Computed values

| crystal | space group | system | measured | theory | remark | result |
|---|---|---|---|---|---|---|
| GaAl2N3 | Cm | temperature: 300 | - | DFT-PBEsol | - | κ_L in the highest-conductivity direction (BTE, PBEsol, 300 K) 143.76 W m-1 K-1; PBEsol-BTE mean phonon thermal conductivity at 300 K neglecting phonon-isotope scattering 122.36 W m-1 K-1; 4ph share of the total scattering rate of heat-carrying phonons in a PBEsol phonon BTE calculation at 300 K 2.3 %; phonon mean free path at 50% cumulative lattice thermal conductivity at 300 K (BTE, PBEsol) 530.8 nm; a-axis lattice thermal conductivity at 300 K (BTE, PBEsol) 99.28 W m-1 K-1; b-axis lattice thermal conductivity κ_lat at 300 K (PBEsol, phonon BTE) 143.76 W m-1 K-1 |
| inverse trirutile Cr2WO6 | P42/mnm | temperature: 300 | - | DFT-PBEsol | without scattering by spins | κ_L in the highest-conductivity direction (BTE, PBEsol, 300 K) 20.61 W m-1 K-1; PBEsol-BTE mean phonon thermal conductivity at 300 K neglecting phonon-isotope scattering 20.33 W m-1 K-1; a-axis lattice thermal conductivity at 300 K (BTE, PBEsol) 20.61 W m-1 K-1; b-axis lattice thermal conductivity κ_lat at 300 K (PBEsol, phonon BTE) 20.61 W m-1 K-1; PBEsol phonon thermal conductivity in the c direction at 300 K from the Boltzmann transport equation 19.15 W m-1 K-1 |
| orthorhombic Zn2GeSiN4 | Pmn21, no. 31 | temperature: 300 | - | DFT-PBEsol | - | κ_L in the highest-conductivity direction (BTE, PBEsol, 300 K) 62.37 W m-1 K-1; PBEsol-BTE mean phonon thermal conductivity at 300 K neglecting phonon-isotope scattering 61.79 W m-1 K-1; 4ph share of the total scattering rate of heat-carrying phonons in a PBEsol phonon BTE calculation at 300 K 3.9 %; phonon mean free path at 50% cumulative lattice thermal conductivity at 300 K (BTE, PBEsol) 566.7 nm; a-axis lattice thermal conductivity at 300 K (BTE, PBEsol) 59.38 W m-1 K-1; b-axis lattice thermal conductivity κ_lat at 300 K (PBEsol, phonon BTE) 49.64 W m-1 K-1 |
| tetragonal Ga2Te5 | I4/m, no. 87 | temperature: 300 | - | DFT-PBEsol | - | κ_L in the highest-conductivity direction (BTE, PBEsol, 300 K) 3.07 W m-1 K-1; PBEsol-BTE mean phonon thermal conductivity at 300 K neglecting phonon-isotope scattering 2.48 W m-1 K-1; 4ph share of the total scattering rate of heat-carrying phonons in a PBEsol phonon BTE calculation at 300 K 10.0 %; phonon mean free path at 50% cumulative lattice thermal conductivity at 300 K (BTE, PBEsol) 36.3 nm; a-axis lattice thermal conductivity at 300 K (BTE, PBEsol) 2.11 W m-1 K-1; b-axis lattice thermal conductivity κ_lat at 300 K (PBEsol, phonon BTE) 2.11 W m-1 K-1 |
| BaV3O8 | P21/m | temperature: 300, grain: 50 | - | DFT-PBEsol | without scattering by spins | κ_L in the highest-conductivity direction (BTE, PBEsol, 300 K) 1.93 W m-1 K-1; PBEsol-BTE mean phonon thermal conductivity at 300 K neglecting phonon-isotope scattering 1.29 W m-1 K-1; a-axis lattice thermal conductivity at 300 K (BTE, PBEsol) 1.09 W m-1 K-1; b-axis lattice thermal conductivity κ_lat at 300 K (PBEsol, phonon BTE) 1.93 W m-1 K-1; PBEsol phonon thermal conductivity in the c direction at 300 K from the Boltzmann transport equation 0.86 W m-1 K-1 |
| ZrGeO4 | I41/a | temperature: 300 | - | DFT-PBEsol | - | κ_L in the highest-conductivity direction (BTE, PBEsol, 300 K) 12.84 W m-1 K-1; PBEsol-BTE mean phonon thermal conductivity at 300 K neglecting phonon-isotope scattering 11.59 W m-1 K-1; 4ph share of the total scattering rate of heat-carrying phonons in a PBEsol phonon BTE calculation at 300 K 2.0 %; phonon mean free path at 50% cumulative lattice thermal conductivity at 300 K (BTE, PBEsol) 30.7 nm; a-axis lattice thermal conductivity at 300 K (BTE, PBEsol) 12.84 W m-1 K-1; b-axis lattice thermal conductivity κ_lat at 300 K (PBEsol, phonon BTE) 12.84 W m-1 K-1 |
| CdAl4Sb4S | R3m | temperature: 300 | - | DFT-PBEsol | - | κ_L in the highest-conductivity direction (BTE, PBEsol, 300 K) 12.39 W m-1 K-1; PBEsol-BTE mean phonon thermal conductivity at 300 K neglecting phonon-isotope scattering 11.22 W m-1 K-1; 4ph share of the total scattering rate of heat-carrying phonons in a PBEsol phonon BTE calculation at 300 K 20.7 %; phonon mean free path at 50% cumulative lattice thermal conductivity at 300 K (BTE, PBEsol) 103.9 nm; a-axis lattice thermal conductivity at 300 K (BTE, PBEsol) 12.39 W m-1 K-1; b-axis lattice thermal conductivity κ_lat at 300 K (PBEsol, phonon BTE) 12.39 W m-1 K-1 |
| cubic MgCr2O4 | Fd-3m, no. 227 | temperature: 300 | - | DFT-PBEsol | without scattering by spins | κ_L in the highest-conductivity direction (BTE, PBEsol, 300 K) 35.10 W m-1 K-1; PBEsol-BTE mean phonon thermal conductivity at 300 K neglecting phonon-isotope scattering 35.57 W m-1 K-1; a-axis lattice thermal conductivity at 300 K (BTE, PBEsol) 35.10 W m-1 K-1; b-axis lattice thermal conductivity κ_lat at 300 K (PBEsol, phonon BTE) 35.10 W m-1 K-1; PBEsol phonon thermal conductivity in the c direction at 300 K from the Boltzmann transport equation 35.10 W m-1 K-1 |
| orthorhombic SrY2O4 | Pnma, no. 62 | temperature: 300 | thermal conductivity = 7.6 W/(m K) (polycrystal, 99% dense, 300 K, laser flash with DSC heat capacity) | DFT-PBEsol | - | κ_L in the highest-conductivity direction (BTE, PBEsol, 300 K) 6.32 W m-1 K-1; PBEsol-BTE mean phonon thermal conductivity at 300 K neglecting phonon-isotope scattering 3.90 W m-1 K-1; 4ph share of the total scattering rate of heat-carrying phonons in a PBEsol phonon BTE calculation at 300 K 12.0 %; phonon mean free path at 50% cumulative lattice thermal conductivity at 300 K (BTE, PBEsol) 17.1 nm; a-axis lattice thermal conductivity at 300 K (BTE, PBEsol) 2.75 W m-1 K-1; b-axis lattice thermal conductivity κ_lat at 300 K (PBEsol, phonon BTE) 6.32 W m-1 K-1 |
| chalcopyrite CuAlTe2 | - | temperature: 300 | thermal conductivity = 0.032 W/(cm K), or 3.2 W/(m K) (chalcopyrite) | DFT-PBEsol | - | κ_L in the highest-conductivity direction (BTE, PBEsol, 300 K) 11.83 W m-1 K-1; PBEsol-BTE mean phonon thermal conductivity at 300 K neglecting phonon-isotope scattering 12.04 W m-1 K-1; 4ph share of the total scattering rate of heat-carrying phonons in a PBEsol phonon BTE calculation at 300 K 18.4 %; phonon mean free path at 50% cumulative lattice thermal conductivity at 300 K (BTE, PBEsol) 265.0 nm; a-axis lattice thermal conductivity at 300 K (BTE, PBEsol) 11.83 W m-1 K-1; b-axis lattice thermal conductivity κ_lat at 300 K (PBEsol, phonon BTE) 11.83 W m-1 K-1 |
| tetragonal HgBeTe2 | I-42d, no. 122 | temperature: 300 | - | DFT-PBEsol | - | κ_L in the highest-conductivity direction (BTE, PBEsol, 300 K) 2.29 W m-1 K-1; PBEsol-BTE mean phonon thermal conductivity at 300 K neglecting phonon-isotope scattering 2.22 W m-1 K-1; 4ph share of the total scattering rate of heat-carrying phonons in a PBEsol phonon BTE calculation at 300 K 23.5 %; phonon mean free path at 50% cumulative lattice thermal conductivity at 300 K (BTE, PBEsol) 141.9 nm; a-axis lattice thermal conductivity at 300 K (BTE, PBEsol) 2.29 W m-1 K-1; b-axis lattice thermal conductivity κ_lat at 300 K (PBEsol, phonon BTE) 2.29 W m-1 K-1 |
| tetragonal AgCuCdSiSe4 | I-4, no. 82 | temperature: 300 | - | DFT-PBEsol | - | κ_L in the highest-conductivity direction (BTE, PBEsol, 300 K) 1.38 W m-1 K-1; PBEsol-BTE mean phonon thermal conductivity at 300 K neglecting phonon-isotope scattering 1.32 W m-1 K-1; 4ph share of the total scattering rate of heat-carrying phonons in a PBEsol phonon BTE calculation at 300 K 25.3 %; phonon mean free path at 50% cumulative lattice thermal conductivity at 300 K (BTE, PBEsol) 45.6 nm; a-axis lattice thermal conductivity at 300 K (BTE, PBEsol) 1.38 W m-1 K-1; b-axis lattice thermal conductivity κ_lat at 300 K (PBEsol, phonon BTE) 1.38 W m-1 K-1 |
| orthorhombic In4Se3 | Pnnm, no. 58 | temperature: 300 | thermal conductivity = 1 W/(m K) (polycrystal, 298 K, spark plasma sintered, micron-sized grains) | DFT-PBEsol | - | κ_L in the highest-conductivity direction (BTE, PBEsol, 300 K) 0.95 W m-1 K-1; PBEsol-BTE mean phonon thermal conductivity at 300 K neglecting phonon-isotope scattering 0.65 W m-1 K-1; 4ph share of the total scattering rate of heat-carrying phonons in a PBEsol phonon BTE calculation at 300 K 17.0 %; phonon mean free path at 50% cumulative lattice thermal conductivity at 300 K (BTE, PBEsol) 15.6 nm; a-axis lattice thermal conductivity at 300 K (BTE, PBEsol) 0.52 W m-1 K-1; b-axis lattice thermal conductivity κ_lat at 300 K (PBEsol, phonon BTE) 0.46 W m-1 K-1 |
| rhombohedral Mo3Se3Br | R-3, no. 148 | temperature: 300 | - | DFT-PBEsol | without scattering by electrons; metallic, and in good metals electrons carry most of the heat; the lattice part leaves out scattering by electrons, so may be too high | κ_L in the highest-conductivity direction (BTE, PBEsol, 300 K) 5.49 W m-1 K-1; PBEsol-BTE mean phonon thermal conductivity at 300 K neglecting phonon-isotope scattering 5.30 W m-1 K-1; a-axis lattice thermal conductivity at 300 K (BTE, PBEsol) 5.12 W m-1 K-1; b-axis lattice thermal conductivity κ_lat at 300 K (PBEsol, phonon BTE) 5.12 W m-1 K-1; PBEsol phonon thermal conductivity in the c direction at 300 K from the Boltzmann transport equation 5.49 W m-1 K-1 |
| rhombohedral ordered Ga0.5Al0.5Sb | R3m, no. 160 | temperature: 300 | - | DFT-PBEsol | - | κ_L in the highest-conductivity direction (BTE, PBEsol, 300 K) 32.55 W m-1 K-1; PBEsol-BTE mean phonon thermal conductivity at 300 K neglecting phonon-isotope scattering 32.32 W m-1 K-1; 4ph share of the total scattering rate of heat-carrying phonons in a PBEsol phonon BTE calculation at 300 K 23.8 %; phonon mean free path at 50% cumulative lattice thermal conductivity at 300 K (BTE, PBEsol) 766.2 nm; a-axis lattice thermal conductivity at 300 K (BTE, PBEsol) 32.55 W m-1 K-1; b-axis lattice thermal conductivity κ_lat at 300 K (PBEsol, phonon BTE) 32.55 W m-1 K-1 |
| hexagonal InGaO3 | - | temperature: 300, grain: 20 | - | DFT-PBEsol | - | κ_L in the highest-conductivity direction (BTE, PBEsol, 300 K) 22.02 W m-1 K-1; PBEsol-BTE mean phonon thermal conductivity at 300 K neglecting phonon-isotope scattering 21.56 W m-1 K-1; 4ph share of the total scattering rate of heat-carrying phonons in a PBEsol phonon BTE calculation at 300 K 4.0 %; phonon mean free path at 50% cumulative lattice thermal conductivity at 300 K (BTE, PBEsol) 102.7 nm; a-axis lattice thermal conductivity at 300 K (BTE, PBEsol) 22.02 W m-1 K-1; b-axis lattice thermal conductivity κ_lat at 300 K (PBEsol, phonon BTE) 22.02 W m-1 K-1 |